DFT results

We ran PBE on the point defect V_Ge^{×} (next to 1 Ge and 3 Si) in SiGe (P3m1) (32-atom supercell) (remark: doubtful) and found that its total spin moment m_s of the cell is 0.333 Bohr magnetons and its largest local spin magnetic moment μ_spin is 0.027 Bohr magnetons.
When the (110) surface plane of RuIr (P4/mmm) (9.6 Å thick film) is calculated with PBEsol (remark: doubtful: it includes the strain energy of another functional's geometry), the surface formation energy is 3.55 J m⁻².
When the (001) surface of Ta (Im-3m) (6.6 Å film) is calculated with PBEsol, the average nearest-neighbour interatomic distance is 2.763 Å, the film thickness measured between the outermost atomic centers is 4.648 Å and the smallest interatomic separation is 2.763 Å.
We ran PET-OMAD-S (machine-learned potential) on Cs2SnBr2ClI3 (Fmm2) and found that its cell volume per atom is 38.9 Å3/atom.
When the point defect Sn_Ge (next to 6 Pd and 3 Ti) in TiPdGe (P-62m) (substituted fraction x = 1/9) is calculated with PBEsol, the substitution energy E_sub is 0.85 eV.
When the (010) surface of SnGeO4 (Cmmm) (9.8 Å film) is calculated with BLYP (remark: doubtful: it includes the strain energy of another functional's geometry), the surface formation energy is 0.79 J m⁻².
We ran PBE on the (001) surface of FeSi-type RuSi (P213) (7.0 Å film) (remark: doubtful: it includes the strain energy of another functional's geometry) and found that its surface formation energy is 2.06 J m⁻².
We ran PET-MAD-S 1.6 (machine-learned potential) on CuPt-ordered In2SbAs (R3m) and found that its ΔE_f is -0.28 eV per atom.
We ran r2SCAN on the (001) surface plane of W2MoSi6 (C222) (19.8 Å thick film) and found that its average nearest-neighbour interatomic distance is 2.520 Å, its film thickness measured between the outermost atomic centers is 17.71 Å and its smallest interatomic separation is 2.434 Å.
We ran r2SCAN+SOC on the (010) surface of IrPtGeSi (Pmc21) (6.1 Å film) and found that its electronic DOS in a window of about ±0.2 eV centered on the Fermi energy is 0.281 states/eV per atom.
We ran HSE06@PBE on the (001) surface plane of Al2SiO5 (Cmcm) (9.1 Å thick film) and found that its ionization energy is 9.34 eV.
We ran PBEsol on the (11-20) surface of Al2NP (R3m) (5.2 Å film) and found that its calculated VBM–CBM gap is 0.71 eV.
We ran PBEsol on the (11-20) surface plane of hcp yttrium (10.8 Å thick film) and found that its average nearest-neighbour interatomic distance is 3.418 Å, its film thickness measured between the outermost atomic centers is 8.827 Å and its smallest interatomic separation is 3.416 Å.
We ran PBEsol on Si3GeO8 (P3m1) (remark: doubtful: it includes the strain energy of another functional's geometry) and found that its ΔE_f is -2.53 eV per atom.
We ran PBEsol on the point defect Sn_Zr (next to 6 N) in HfZr2CN2 (P3m1) (substituted fraction x = 1/8) and found that its a is 3.262 Å, its lattice parameter c is 7.952 Å, its average nearest-neighbor distance at the 6-coordinate dopant site is 2.355 Å and its lattice volume change on a per-atom basis is 2.008 %.
We ran revTPSS on vanadium substituting for titanium in C54 titanium disilicide (with 12.5% vanadium) and found that its electronic DOS in a window of about ±0.4 eV centered on the Fermi energy is 0.330 states/eV per atom.
When the point defect Li_i^{×} in LiRh (P-6m2) (36-atom supercell) is calculated with PBE, the electronic DOS in a window of about ±0.4 eV centered on the Fermi energy is 0.628 states/eV per atom.
When the (001) surface plane of β-TaNO (P2_1/c) (10.3 Å thick film) is calculated with PBE0@PBE, the calculated VBM–CBM gap is 3.80 eV. Experimentally, bulk TaNO (P21/c) has a band gap of 2.5 eV (approximate value).
We ran PBEsol on TiNbC2 (R-3m) and found that its electronic DOS in a window of about ±0.2 eV centered on the Fermi energy is 0.315 states/eV per atom and its average Fermi velocity is 6.157 10⁵ m/s.
When the point defect Ti_Hf^{×} (site 1 of 3) in TiHf3NbC5 (Cm) (30-atom supercell) is calculated with SCAN, the electronic DOS in a window of about ±0.4 eV centered on the Fermi energy is 0.204 states/eV per atom.
We ran PBEsol on Ge substituting for Sb in InAlPSb (R3m) (25% Ge) and found that its electronic DOS in a window of about ±0.4 eV centered on the Fermi energy is 0.143 states/eV per atom.
We ran GFN1-xTB (tight binding) on GeSi4C (P3m1) (under -2% of biaxial strain in the (0001) plane (on the ordered crystal's own axes)) and found that its electronic DOS in a window of about ±0.4 eV centered on the Fermi energy is 0.227 states/eV per atom.
We ran PBE on the (11-20) surface plane of InGaSe3 (R3c) (6.8 Å thick film) and found that its ionization energy is 5.75 eV.
When an atomically thin sheet of BiSb3Se3Te3 (Cm) (2-layer stack) is calculated with PBE+D3(BJ), the cleavage energy E_cl is 0.44 J m⁻².
We ran PBE on TaPO5 (C2/c) and found that its cell volume per atom is 13.1 Å3/atom. As measured, TaPO5 (P21/c) has a volume of 14.08 Å³/atom (diffraction).
We ran PBEsol on the (0001) surface plane of CoNi2 (P-3m1) (18.0 Å thick film) and found that its surface formation energy is 2.22 J m⁻².
We ran PBE on a slab model of the (010) surface of tantala (Ta2O5) (slab thickness of about 13 Å) and found that its EA is 4.46 eV.
We ran PBE on the (100) surface of CoCuAl2 (Pmn21) (6.2 Å film) (remark: doubtful: it includes the strain energy of another functional's geometry) and found that its surface formation energy is 1.35 J m⁻².
When Ti3AlCrN5 (Cm) is calculated with PET-OMat-S (machine-learned potential), the cell volume per atom is 9.2 Å3/atom.
When HfSiC2 (P3m1) is calculated with HSE03, the calculated VBM–CBM gap is 1.68 eV.
We ran r2SCAN on HfSnS4 (Imma) and found that its calculated VBM–CBM gap is 0.76 eV.
We ran PBE on the (001) surface plane of manganese ditelluride (MnTe2) (Pa-3) (12.6 Å thick film) (remark: doubtful: it includes the strain energy of another functional's geometry) and found that its surface formation energy is 0.29 J m⁻².